Calculated properties

According to r2SCAN meta-GGA, MgCdS2 (P3m1) (-2% uniaxial strain along [1-100]) has an atomic volume of 23.9 Å³ per atom.
At the r2SCAN meta-GGA level, CaZn2SiAs (I4mm) shows an atomic volume of 19.1 Å³ per atom.
At the rev-vdW-DF2 level, MgTaIr2 (I4/mmm) shows an atomic volume of 15.5 Å³ per atom.
At the r2SCAN meta-GGA level, tetragonal AgInS2 shows an atomic volume of 24.6 Å³ per atom. In the lab, it shows a volume of 24.16 Å³/atom (diffraction).
At the PET-OMAD-S (machine-learned potential) level, the Sc-Cd compound ScCd2 (P6/mmm) shows an atomic volume of 20.9 Å³ per atom.
According to r2SCAN meta-GGA, the Au-Pt compound Au3Pt (I4/mmm) has an atomic volume of 16.9 Å³ per atom.
According to GGA-PBEsol, the Li-Zr-Ir-Pb compound LiZrIrPb (F-43m) has an atomic volume of 17.2 Å³ per atom.
At the r2SCAN meta-GGA level, ScZr2Ge6 (scandium zirconium germanide) (P6/mmm) shows an atomic volume of 19.0 Å³ per atom.